{"formula": "ordered Rb0.5K0.5MgF3", "sg": "P4/mmm", "xc": "GGA-PBEsol", "volume [Å³ per atom]": 13}
{"formula": "Ta3TiSi8 (tantalum titanium silicide)", "sg": "C222", "case": "uniaxial strain ε = +1.2% along [010]", "xc": "LAK", "volume [Å³ per atom]": 15}
{"formula": "SC16 CuBr", "case": "P = 4 GPa", "xc": "PET-OMAD-S (machine-learned potential)", "lowest optical phonon at the zone centre (negative if imaginary) [cm⁻¹]": 39.17}
{"formula": "HfZrW2Si2", "sg": "P-62m", "xc": "SevenNet-l3i5 (machine-learned potential)", "formation energy [eV per atom]": -0.6}
{"formula": "Ba4P2FCl", "sg": "C2/m", "case": "+0.5% biaxial strain in the (010) plane", "xc": "PBE+D4", "energy relative to the unstrained cell [meV/atom]": 0.275, "mean in-plane stress, positive in tension [GPa]": 0.263}
{"formula": "ZnGe2SiO5", "sg": "P3m1", "xc": "GGA-PBE", "density of states within about 0.2 eV of the Fermi level [states/eV per atom]": 0.113}
{"formula": "ordered Mg0.5Zn0.5O", "sg": "R-3m", "case": "uniaxial strain ε = -1.5% along [0001]", "xc": "GGA-PBEsol", "energy relative to the unstrained cell [meV/atom]": 1.828, "uniaxial stress, positive in tension [GPa]": -4.075}
{"formula": "HfSeTe", "case": "sheet", "xc": "GGA-PBE", "mean distance to the nearest neighbour [Å]": 2.750, "height between the outermost atoms [Å]": 3.621, "lattice constant a [Å]": 3.876, "lattice constant b [Å]": 6.708, "mean distance from the Hf site to its 8 nearest neighbours [Å]": 3.039}
{"formula": "ordered AlP0.2As0.8", "sg": "I-4m2", "xc": "MACE-MPA-0 (machine-learned potential)", "elastic constant C44 [GPa]": 50.59, "Poisson's ratio (Hill average)": 0.314, "Vickers hardness (empirical estimate) [GPa]": 5.575, "longitudinal speed of sound in a polycrystal [km/s]": 6.341, "transverse speed of sound in a polycrystal [km/s]": 3.301, "elastic Debye temperature [K]": 387.7}
{"formula": "ordered Hf0.25Zr0.5Ti0.25O2", "sg": "P-42m", "case": "P = 7.5 GPa", "xc": "GGA-PBEsol", "lattice constant a [Å]": 4.987, "lattice constant c [Å]": 4.998, "density [g/cm³]": 7.172, "mean distance to the nearest neighbour [Å]": 1.979, "shortest distance from Zr to its first shell of neighbours [Å]": 2.066, "longest distance from Zr to its first shell of neighbours [Å]": 2.292}
{"formula": "C11b WSi2", "xc": "GGA-PBE", "lattice constant a [Å]": 3.229, "lattice constant c [Å]": 7.869, "density [g/cm³]": 9.714, "mean distance to the nearest neighbour [Å]": 2.613, "experimental value": "a = 3.213, c = 7.83 Å (alpha, tetragonal MoSi2-type, 100 K, single crystal X-ray diffraction), density 9.87 g/cm³ (tetragonal, theoretical density)"}
{"formula": "CdSnSe2", "sg": "P-4m2", "case": "on the lattice of CdZnSe2", "xc": "GGA-PBEsol", "mean distance to the nearest neighbour [Å]": 2.497, "mean distance from the Sn site to its 4 nearest neighbours [Å]": 2.629}
{"formula": "Se", "sg": "P3121", "xc": "PBEsol+D3", "lowest optical phonon at the zone centre (negative if imaginary) [cm⁻¹]": 130.9}
{"formula": "Sn2PbSiGe4", "sg": "Pm", "xc": "r²SCAN", "lattice constant a [Å]": 7.021, "lattice constant b [Å]": 4.253, "lattice constant c [Å]": 7.367, "density [g/cm³]": 5.762, "mean distance to the nearest neighbour [Å]": 2.552, "β of the conventional cell [°]": 90.03}
{"formula": "TlAlH4 (thallium aluminum hydride)", "sg": "I4/mcm", "case": "under biaxial strain of +4.5% in the (001) plane", "xc": "CHGNet 0.3.0 (machine-learned potential)", "volume [Å³ per atom]": 12}
{"formula": "Zn10SSe8Te", "sg": "Cm", "case": "-3% biaxial strain in the (001) plane, other dimensions held", "xc": "GGA-PBEsol", "remark": "doubtful", "hole mass (harmonic mean over directions) [m_e]": 0.279}